Simulation summary

hexagonal Sc3Pt3AlSi2 (P-62m, #189), compare: mixture; RPBE; V_RPBE 17.06 A^3/atom; RPBE enthalpy of formation ΔH_f at 0 K -1.133 eV per atom
monoclinic Rb2SrHfO4 (P2/c, #13), compare: mixture; RPBE; V_RPBE 18.33 A^3/atom; RPBE enthalpy of formation ΔH_f at 0 K -2.312 eV per atom
LuCrO3 (Pnma), compare: elements; RPBE; V_RPBE 11.14 A^3/atom; RPBE enthalpy of formation ΔH_f at 0 K -2.581 eV per atom; largest magnetic moment on any atom in GGA-RPBE 2.32 μB
monoclinic Ca2(OH)4·3H2O (C2, #5), compare: mixture; RPBE; V_RPBE 10.56 A^3/atom; RPBE enthalpy of formation ΔH_f at 0 K -1.350 eV per atom
tetragonal LiLuO2 (I41/amd, #141), compare: structure; RPBE; V_RPBE 12.60 A^3/atom; RPBE enthalpy of formation ΔH_f at 0 K -2.760 eV per atom
orthorhombic BeB2C2 (Pmmn, #59), compare: mixture; RPBE; V_RPBE 7.99 A^3/atom; RPBE enthalpy of formation ΔH_f at 0 K -0.083 eV per atom
hexagonal FeNiSi (P63/mmc, #194), compare: mixture; RPBE; V_RPBE 11.55 A^3/atom; RPBE enthalpy of formation ΔH_f at 0 K -0.361 eV per atom; largest magnetic moment on any atom in GGA-RPBE 2.17 μB
Nb3Ni2Si (Fd-3m), compare: mixture; RPBE; V_RPBE 14.94 A^3/atom; RPBE enthalpy of formation ΔH_f at 0 K -0.394 eV per atom
Ba2Fe(CN)6 (P-3), compare: mixture; RPBE; V_RPBE 20.51 A^3/atom; RPBE enthalpy of formation ΔH_f at 0 K -0.333 eV per atom
hexagonal NaNbSe2 (P63/mmc, #194), compare: elements; RPBE; V_RPBE 21.40 A^3/atom; RPBE enthalpy of formation ΔH_f at 0 K -0.940 eV per atom [experiment: volume 20.10 Å³/atom (diffraction)]
orthorhombic Cs2CuVS4 (Fddd, #70), compare: mixture; RPBE; V_RPBE 33.72 A^3/atom; RPBE enthalpy of formation ΔH_f at 0 K -1.049 eV per atom
hexagonal Zr5Al3B (P63/mcm, #193), compare: mixture; RPBE; V_RPBE 19.34 A^3/atom; RPBE enthalpy of formation ΔH_f at 0 K -0.479 eV per atom
monoclinic Hf2Zr3N6 (C2/m, #12), compare: mixture; RPBE; V_RPBE 13.01 A^3/atom; RPBE enthalpy of formation ΔH_f at 0 K -1.439 eV per atom